DFT results

compound; space group; system; theory; remark; calculated band gap [eV]; experimental value
Y2Sc3InN6; Cm; -; DFT (LDA); -; 0.42; -
SnSiO4; Cmmm; +1% biaxial strain in the (001) plane; DFT-PBEsol; -; 1.91; -
WSSe; P3m1; -; DFT-HSE06; -; 1.30; WSSe (P3m1): optical gap = 1.89 eV (film, 1 layer, 4 K, reflectance contrast and photoluminescence)
W₃MoS₂Se₆; Pm, #6; +4.5% axial strain in the [010] direction; GW (G0W0@PBE); -; 1.11; -
antimonous chloride; P6₃, #173; -; AM05; doubtful: it relaxed to a cell whose proportions differ from the given one's by over 8%; 3.60; -
Ag5In4Sn; Cm; +1% biaxial strain in the (010) plane; r2SCAN+D3(BJ); -; 0.00; -
PdCuSn₈; C222, #21; constrained to the PdAuSn₈ lattice; DFT-PBE; -; 0.00; -
SnGeSi₂O₈; Immm, #71; -; GW (G0W0@PBE); -; 4.73; -